Simulation summary

r²SCAN and r²SCAN+rVV10 gives Sr9As4S15 [R3m] a high-frequency dielectric constant of 5.09, an ionic dielectric constant ε_ion of 5.05, an index of refraction (n) of 2.26, a birefringence of 0.027, a reflectivity below the band gap of 0.149 and an optical polarizability of 98.9 Å³ per formula unit.
r²SCAN+rVV10 and PBEsol+U predicts that Ba2FeSbS5 [No. 62] has a high-frequency dielectric constant of 7.33, an ionic dielectric constant ε_ion of 6.13, an index of refraction (n) of 2.71, a birefringence of 0.029, a reflectivity below the band gap of 0.212 and an optical polarizability of 38.6 Å³ per formula unit.
HSE06 hybrid DFT predicts that KCuThS3 [No. 63] has a high-frequency dielectric constant of 4.87, an index of refraction (n) of 2.21, a birefringence of 0.429, a reflectivity below the band gap of 0.142 and an optical polarizability of 20.3 Å³ per formula unit.
r²SCAN and r²SCAN+rVV10 predicts that C18H28FeN14O2Se2 [No. 2] has a high-frequency dielectric constant of 3.07, an index of refraction (n) of 1.75, a birefringence of 0.186, a reflectivity below the band gap of 0.075, an optical polarizability of 60.5 Å³ per formula unit and a maximum polar-mode LO frequency ω_LO of 3648 cm-1.
HSE06 hybrid DFT predicts that KBrF6 [No. 166] has a high-frequency dielectric constant of 2.36, an index of refraction (n) of 1.54, a birefringence of 0.039, a reflectivity below the band gap of 0.045 and an optical polarizability of 9.02 Å³ per formula unit.
HSE06 hybrid DFT predicts that YPSe4 [No. 2] has a high-frequency dielectric constant of 5.78, an index of refraction (n) of 2.40, a birefringence of 0.334, a reflectivity below the band gap of 0.170 and an optical polarizability of 23.7 Å³ per formula unit.
HSE06 hybrid DFT predicts that YAg2O4 [C2/c] has a high-frequency dielectric constant of 7.16, an index of refraction (n) of 2.68, a birefringence of 0.319, a reflectivity below the band gap of 0.208 and an optical polarizability of 14.1 Å³ per formula unit.
HSE06 hybrid DFT gives LiFeP2O7 [No. 4] a high-frequency dielectric constant of 2.89, an index of refraction (n) of 1.70, a birefringence of 0.062, a reflectivity below the band gap of 0.067 and an optical polarizability of 11.9 Å³ per formula unit.
HSE06 hybrid DFT gives Hf3GeO8 [No. 121] a high-frequency dielectric constant of 4.27, an index of refraction (n) of 2.07, a birefringence of 0.067, a reflectivity below the band gap of 0.121 and an optical polarizability of 16.2 Å³ per formula unit.
r2SCAN meta-GGA predicts that MgSiTeO6 [P-31c] has a high-frequency dielectric constant of 3.32, an ionic dielectric constant ε_ion of 5.88, an index of refraction (n) of 1.82, a birefringence of 0.185, a reflectivity below the band gap of 0.085 and an optical polarizability of 9.60 Å³ per formula unit.
PBEsol+U predicts that BaMn2P2 [I4/mmm] has a high-frequency dielectric constant of 11.4, an ionic dielectric constant ε_ion of 13.5, an index of refraction (n) of 3.38, a birefringence of 0.039, a reflectivity below the band gap of 0.295 and an optical polarizability of 20.2 Å³ per formula unit.
r2SCAN meta-GGA predicts that Tb3Au3Sb4 [No. 220] has a high-frequency dielectric constant of 22.8, an ionic dielectric constant ε_ion of 7.55, an index of refraction (n) of 4.78, a birefringence of 0.000, a reflectivity below the band gap of 0.428 and an optical polarizability of 51.0 Å³ per formula unit.
r2SCAN meta-GGA predicts that TlIn3S5 [No. 12] has a high-frequency dielectric constant of 6.99, an ionic dielectric constant ε_ion of 17.4, an index of refraction (n) of 2.64, a birefringence of 0.095, a reflectivity below the band gap of 0.204 and an optical polarizability of 34.8 Å³ per formula unit.
HSE06 hybrid DFT predicts that Cs2AgBiCl6 double perovskite [No. 225] has a high-frequency dielectric constant of 3.67, an index of refraction (n) of 1.92, a birefringence of 0.000, a reflectivity below the band gap of 0.099 and an optical polarizability of 34.6 Å³ per formula unit.
HSE06 hybrid DFT predicts that SnW2O8 [No. 13] has a high-frequency dielectric constant of 4.14, an index of refraction (n) of 2.03, a birefringence of 0.112, a reflectivity below the band gap of 0.116 and an optical polarizability of 16.5 Å³ per formula unit.
In the lab, SrB2O4 (Pbcn) shows a refractive index of 1.65 (powder, at 589 nm, middle principal value, grain immersion). HSE06 hybrid DFT gives SrB2O4 [P21/c] a high-frequency dielectric constant of 2.84, an index of refraction (n) of 1.68, a birefringence of 0.016, a reflectivity below the band gap of 0.065 and an optical polarizability of 6.39 Å³ per formula unit.
HSE06 hybrid DFT predicts that Yb(OH)2Cl [No. 11] has a high-frequency dielectric constant of 3.29, an index of refraction (n) of 1.81, a birefringence of 0.073, a reflectivity below the band gap of 0.084 and an optical polarizability of 7.00 Å³ per formula unit.
HSE06 hybrid DFT predicts that ZnCo(PO4)(OH) [No. 2] has a high-frequency dielectric constant of 2.69, an index of refraction (n) of 1.64, a birefringence of 0.039, a reflectivity below the band gap of 0.059 and an optical polarizability of 9.15 Å³ per formula unit.
r2SCAN meta-GGA predicts that LaBiO2Se [No. 11] has a high-frequency dielectric constant of 6.51, an ionic dielectric constant ε_ion of 22.3, an index of refraction (n) of 2.55, a birefringence of 0.073, a reflectivity below the band gap of 0.191 and an optical polarizability of 16.4 Å³ per formula unit.
r2SCAN meta-GGA gives BaSr2V2O8 [No. 166] (remark: has imaginary modes) a high-frequency dielectric constant of 3.64, an index of refraction (n) of 1.91, a birefringence of 0.001, a reflectivity below the band gap of 0.097, an optical polarizability of 21.1 Å³ per formula unit and a maximum polar-mode LO frequency ω_LO of 928 cm-1.
HSE06 hybrid DFT predicts that HfTi2Pt4Sb4 [No. 121] has a high-frequency dielectric constant of 16.0, an index of refraction (n) of 4.00, a birefringence of 0.100, a reflectivity below the band gap of 0.360 and an optical polarizability of 47.9 Å³ per formula unit.
r²SCAN and HSE06 gives MgCr2SnSe6 [No. 146] a high-frequency dielectric constant of 11.6, an ionic dielectric constant ε_ion of 5.43, an index of refraction (n) of 3.41, a birefringence of 0.067, a reflectivity below the band gap of 0.299 and an optical polarizability of 41.3 Å³ per formula unit.
HSE06 hybrid DFT predicts that double perovskite Sr2InTaO6 has a high-frequency dielectric constant of 3.93, an index of refraction (n) of 1.98, a birefringence of 0.008, a reflectivity below the band gap of 0.108 and an optical polarizability of 15.8 Å³ per formula unit.
HSE06 hybrid DFT predicts that Cd3TeS2 [No. 43] has a high-frequency dielectric constant of 5.90, an index of refraction (n) of 2.43, a birefringence of 0.011, a reflectivity below the band gap of 0.174 and an optical polarizability of 24.7 Å³ per formula unit.
HSE06 hybrid DFT gives monoclinic CoV2O6 a high-frequency dielectric constant of 5.04, an index of refraction (n) of 2.24, a birefringence of 0.192, a reflectivity below the band gap of 0.147 and an optical polarizability of 13.8 Å³ per formula unit.
r²SCAN and r²SCAN+rVV10 gives RbLaSe2 [No. 166] a high-frequency dielectric constant of 4.77, an ionic dielectric constant ε_ion of 6.54, an index of refraction (n) of 2.18, a birefringence of 0.269, a reflectivity below the band gap of 0.138 and an optical polarizability of 17.9 Å³ per formula unit.
r²SCAN and r²SCAN+rVV10 gives CaSn2N2 [R-3m] a high-frequency dielectric constant of 8.52, an ionic dielectric constant ε_ion of 7.99, an index of refraction (n) of 2.92, a birefringence of 0.527, a reflectivity below the band gap of 0.240 and an optical polarizability of 15.6 Å³ per formula unit.
HSE06 hybrid DFT gives Cs2Li14Pb3O14 [No. 71] a high-frequency dielectric constant of 3.47, an index of refraction (n) of 1.86, a birefringence of 0.070, a reflectivity below the band gap of 0.091 and an optical polarizability of 40.8 Å³ per formula unit.
HSE06 hybrid DFT predicts that YScO3 [P63cm] has a high-frequency dielectric constant of 3.72, an index of refraction (n) of 1.93, a birefringence of 0.047, a reflectivity below the band gap of 0.101 and an optical polarizability of 7.59 Å³ per formula unit.
r2SCAN meta-GGA predicts that Cu4TiTe4 [No. 121] has a high-frequency dielectric constant of 11.9, an ionic dielectric constant ε_ion of 0.81, an index of refraction (n) of 3.44, a birefringence of 0.055, a reflectivity below the band gap of 0.302 and an optical polarizability of 40.0 Å³ per formula unit.
r²SCAN and r²SCAN+rVV10 gives Ba2Cu2ZrSe5 [No. 12] a high-frequency dielectric constant of 9.54, an ionic dielectric constant ε_ion of 21.3, an index of refraction (n) of 3.09, a birefringence of 0.555, a reflectivity below the band gap of 0.261 and an optical polarizability of 43.6 Å³ per formula unit.
HSE06 hybrid DFT predicts that PrZr3F15 [No. 160] has a high-frequency dielectric constant of 2.33, an index of refraction (n) of 1.53, a birefringence of 0.001, a reflectivity below the band gap of 0.043 and an optical polarizability of 20.0 Å³ per formula unit.